Computed values

According to r2SCAN meta-GGA, Mg6RhO8 in Fm-3m has a cell volume per atom of 10 A^3/atom.

At the r2SCAN meta-GGA level, NdPS4 in I4_1/acd, tetragonal shows a cell volume per atom of 24 A^3/atom. Measurements on it find a volume of 23.57 Å³/atom (diffraction).

According to GGA-PBE, yttrium hydride (YH) in P4/mmm, tetragonal has a cell volume per atom of 18 A^3/atom.

According to r2SCAN meta-GGA, RbK2Pd2Au5 in Cmmm has a cell volume per atom of 26 A^3/atom.

At the GGA-PBE level, thallium palladium chloride (Tl2PdCl4) in P4/mmm, tetragonal shows a cell volume per atom of 33 A^3/atom. Experiment gives Tl2PdCl4 (P4/mmm) a volume of 31.39 Å³/atom (diffraction).

At the r2SCAN meta-GGA level, intermetallic AgAu3Sn in P2_1/m, monoclinic (NM calculation) shows a cell volume per atom of 19 A^3/atom.

At the r2SCAN meta-GGA level, SrScCl5 in P21/c shows a cell volume per atom of 28 A^3/atom.

According to r2SCAN meta-GGA, lanthanum niobium vanadium oxide (LaNb2VO6) in P1, triclinic has a cell volume per atom of 13 A^3/atom.

According to r2SCAN meta-GGA, B9O in C2/m, monoclinic has a cell volume per atom of 7 A^3/atom.

At the r2SCAN meta-GGA level, magnesium nickel oxide (Mg2Ni3O5) in C2/m, monoclinic shows a cell volume per atom of 9 A^3/atom.

According to r2SCAN meta-GGA, yttrium bismuth oxide (YBi3O6) in R-3, rhombohedral has a cell volume per atom of 17 A^3/atom.

At the GGA-PBE level, Ni2ZnGa2Sb in P-3m1 shows a cell volume per atom of 18 A^3/atom.

According to r2SCAN meta-GGA, TaZn3O3F5 in Pmm2, orthorhombic has a cell volume per atom of 12 A^3/atom.

At the r2SCAN+rVV10 level, Li2Mn3Te4 in C2/m shows a cell volume per atom of 27 A^3/atom.

According to GGA-PBEsol, potassium ruthenium niobium oxide (K2RuNbO6) in Imma, orthorhombic has a cell volume per atom of 14 A^3/atom.

According to r2SCAN meta-GGA, rubidium sodium yttrium oxide (RbNaY2O4) in P2/m, monoclinic has a cell volume per atom of 16 A^3/atom.